We ran r2SCAN meta-GGA on Cs2SrPb2Se4 [C2/m] (-1.5% biaxial strain in the (001) plane) and found that its theoretical energy gap is 1.42 eV. When ScGaF$_{6}$ [Fm-3m] (with the lattice vectors of ScAlF$_{6}$) is calculated with GW (G0W0 from HSE06), the theoretical energy gap is 11.97 eV. When LaAgTe [P4/nmm] is calculated with TASK, the theoretical energy gap is 0.00 eV. We ran TASK on NaBTiO4 [I-4] and found that its theoretical energy gap is 4.99 eV. We ran DD-RSH-CAM on Sr5TeSe4 [I4/mmm] (at 1 GPa) and found that its theoretical energy gap is 3.42 eV. When In$_{3}$Al$_{2}$Ga$_{2}$SbAs$_{6}$ [Cm] is calculated with evGW@r2SCAN, the theoretical energy gap is 0.97 eV. We ran OFR2 on AgAl$_{2}$Se$_{3}$I [Cm] and found that its theoretical energy gap is 1.57 eV. We ran r2SCAN+rVV10 on In$_{6}$NP$_{4}$As [R3] ((0001) in-plane biaxial strain of -2%) (remark: doubtful: the gap is so narrow that the bands may be crossed or inverted) and found that its theoretical energy gap is 0.08 eV. When IBr [Cmcm] is calculated with RS-DDH+SOC, the theoretical energy gap is 2.89 eV. We ran HSE06 hybrid DFT on Cs$_{2}$RbCdF$_{6}$ [C2/m] and found that its theoretical energy gap is 0.00 eV. We ran DFT (PBEsol) on TiPS [Immm] and found that its theoretical energy gap is 0.00 eV. When MgCu2GeTeSe3 [Cm] is calculated with r2SCAN meta-GGA, the theoretical energy gap is 0.39 eV. We ran CAM-B3LYP on M'-type YTaO$_{4}$ ((100) in-plane biaxial strain of +2%) and found that its theoretical energy gap is 8.91 eV. When YTaO4 (P2/c) is measured, the optical gap is 5.1 eV (at an unstated temperature, from absorption and luminescence, on a powder). When Zn2CdHgS3Se [Pm] is calculated with r2SCAN meta-GGA, the theoretical energy gap is 0.98 eV. When Al$_{2}$Te$_{3}$ [Cc] (under 2 GPa pressure) is calculated with HSE06 hybrid DFT, the theoretical energy gap is 2.05 eV. Experimentally, Al2Te3 (phase not stated) at ambient pressure has a band gap of 2.5 eV. When Sn$_{3}$SeS$_{5}$ [R3] (-2.25% strain along [11-20], no Poisson relaxation) is calculated with DSH, the theoretical energy gap is 2.27 eV. When LaZr$_{5}$Al$_{4}$ [P4/mmm] is calculated with HSE06 hybrid DFT, the theoretical energy gap is 0.00 eV. When BiSeO [I4/mmm] (at 4 GPa) is calculated with EV93, the theoretical energy gap is 0.79 eV. When wurtzite BeO is calculated with TASK, the theoretical energy gap is 9.91 eV. When BeO (P63mc) is measured, the band gap is 10.5 eV (wurtzite, approximate value). We ran M08-HX on Be$_{2}$Al$_{2}$Si$_{2}$P$_{5}$N [P1] (uniaxial [100] strain of -1.2%) and found that its theoretical energy gap is 3.83 eV. When MgAl$_{2}$O$_{4}$ spinel (uniaxial [111] strain of +2.4%) is calculated with HSE06 hybrid DFT, the theoretical energy gap is 6.93 eV. When GaBi [Fm-3m] is calculated with PBEsol+SOC, the theoretical energy gap is 0.00 eV. When MgScNO [P4/mmm] is calculated with HSE06 hybrid DFT, the theoretical energy gap is 2.02 eV. When CsAu [P-6m2] is calculated with HSE06 hybrid DFT, the theoretical energy gap is 2.59 eV. Measurements on CsAu (Pm-3m) find a band gap of 2.5 eV.